| formula | space group | system | theory | remark | result | lab value |
|---|---|---|---|---|---|---|
| NiCoBaAs2 | I-4m2, tetragonal | (100)-oriented surface, 5.9 Å thick film | PBEsol | - | average nearest-neighbor distance 2.447 Å; film thickness (nucleus to nucleus) 4.597 Å; smallest interatomic separation 2.205 Å | - |
| Sn2Ge2SeTe3 | Pm, monoclinic | - | rev-vdW-DF2 | - | average layer-to-layer distance 11.92 Å | - |
| AsN | Cmc21, orthorhombic | isolated sheet, 1-layer slab | LDA | - | calculated bandgap 1.8 eV | - |
| VCrAs2 | Pmc21 | (010) surface, 12.3 Å film | LDA | - | calculated bandgap 0.0 eV | - |
| Ti3TaSi4 | Pmmm, orthorhombic | - | LDA | doubtful: it includes the strain energy of another functional's geometry | formation enthalpy -0.5 eV atom⁻¹ | - |
| NiRuSi2 | P21, monoclinic | neutral Si-on-Ni antisite defect (SiNi), 32-atom supercell, elemental reference states | r2SCAN | - | energy of formation 3.1 eV | - |
| TaMoS4 | P-6m2 | - | PBE+D3(BJ) | - | unit-cell edge length a 3.227 Å; c-axis length 12.00 Å | - |
| SnZrSr2O6 | P4/mmm, tetragonal | - | PBE | - | calculated bandgap 3.7 eV | - |
| SnHfSi2O8 | I-4m2, tetragonal | - | PBE | - | calculated bandgap 2.6 eV | - |
| alpha-cristobalite SiO2 | P41212, tetragonal | - | HSE06 | - | calculated minimum direct energy gap 7.248 eV | SiO2 (P42/mnm): optical gap 8.75 eV (single crystal, 290 K, optical absorption threshold) |
| fcc Co | - | (001)-oriented surface, 14.1 Å thick film | WC | - | DOS near EF (about ±0.2 eV) 1.197 states/eV per atom; spin polarisation of the electronic states near the Fermi level -74.50 %; largest on-site spin moment 1.867 μB | - |
| Al5ScN6 | R3, rhombohedral | neutral missing N atom (VN) (site 1 of 4), 24-atom supercell, elemental reference states | PBE | - | energy of formation 5.5 eV | - |
| L12 Cu3Au | Pm-3m | (111) surface, 8.8 Å film | PET-OMAD-S (machine-learned potential) | - | surface energy σ 1.4 J/m2 | - |
| wadsleyite (Mg2SiO4) | Imma | Cu substituting for Mg (site 1 of 3), 1 in 8 | PBEsol | - | total spin moment per cell 1 μB; largest on-site spin moment 0.603 μB | - |
| cubic diamond (C) | - | (111)-oriented surface, 10.3 Å slab, dangling bonds saturated with H | PBE | - | nucleus-to-nucleus film thickness excluding hydrogen atoms 8.726 Å; minimum pair distance r_min (H atoms omitted) 1.538 Å | - |
| PdGe | P213, cubic | - | revPBE | - | calculated bandgap 0.0 eV | - |